Calculated properties

HSE06+D3 run on 3R-molybdenum diselenide, +1% uniaxial strain along [1-100] finished: volume = 20.2 Å³ per atom
PET-OMat-S (machine-learned potential) run on Cd3ZnTe3S (Pmm2), +2% uniaxial strain along [001] finished: volume = 31.9 Å³ per atom
PBEsol run on Ir2MgTa (Pmmm) finished: volume = 15.3 Å³ per atom
PBEsol+D3(BJ) run on BeCuGaSe3 (Cm) finished: volume = 19.4 Å³ per atom
HSE06 run on AgIn2SbTe2 (I-4m2) finished: volume = 34.5 Å³ per atom
r2SCAN+rVV10+SOC run on Be3MgSeTe3 (R3m) finished: volume = 23.5 Å³ per atom
r2SCAN+rVV10 run on Ag2LaSi2 (Fmmm) finished: volume = 19.5 Å³ per atom [experiment: Ag2LaSi2 (I4/mmm): volume 19.63 Å³/atom (diffraction)]
PBEsol run on Rb2SnH6 (Fm-3m) finished: volume = 16.5 Å³ per atom
TM run on Al2BInSb4 (P3m1) finished: volume = 27.3 Å³ per atom
r2SCAN+rVV10 run on C3MoTiW (P-6) finished: volume = 10.4 Å³ per atom
r2SCAN run on Pt5Sn (C2/m) finished: volume = 16.0 Å³ per atom
r2SCAN run on MgTe (F-43m), +1.2% uniaxial strain along [110] finished: volume = 33.8 Å³ per atom [experiment: unstrained MgTe (P63mc): volume 33.00 Å³/atom (diffraction)]
SevenNet-0 (machine-learned potential) run on B2RuTi2 (P4/mbm) finished: volume = 11.2 Å³ per atom
r2SCAN run on CO2 (Ibam) finished: volume = 7.8 Å³ per atom [experiment: CO2 (Pa-3): volume 14.82 Å³/atom (150 K, diffraction)]
PET-OMat-S (machine-learned potential) run on BaSrZn4 (P6/mmm) finished: volume = 27.6 Å³ per atom
PBEsol run on MoRh6Si (P4/mmm) finished: volume = 13.5 Å³ per atom